First-principles data

Calculations on a sheet of BiSbSTe2 with HSE06 yield an EA of 4.3 eV.

With PBE, we obtain for the KInTe2(101) surface in I4/mcm (11.4 Å slab) an E_surf of 0.3 J/m2.

Calculations on zinc-blende CdTe in F-43m with PBE yield a volume of 37 A^3/atom. As measured, it has a volume of 34.01 Å³/atom (diffraction).

With PBE+rVV10L, we obtain for Ga at the Si position (site 1 of 2) in NbTi3Si2Ge2 in Pm (1 out of 8) a mean density of states in a window of roughly ±0.4 eV centred on E_F of 0.614 states/eV per atom.

With PBE, we obtain for the (11-20) surface of InGa4Sb5 in R3m (6.6 Å film) an EA of 4.5 eV.

Calculations on a thin (001)-oriented layer of Zr2Ag (about 12 Å thick, with titanium in place of the outermost zirconium) with optB86b-vdW yield a total magnetic moment per atom of 0.6 μB per atom.

With PBEsol, we obtain for the zinc-blende Si0.5Ge0.5(110) surface in F-43m (d_slab = 15.7 Å, hydrogen termination) an EA of 3.6 eV.

With vdW-DF-cx, we obtain for MnCoGe2 in C2/m a total magnetic moment per atom of 0.2 μB per atom.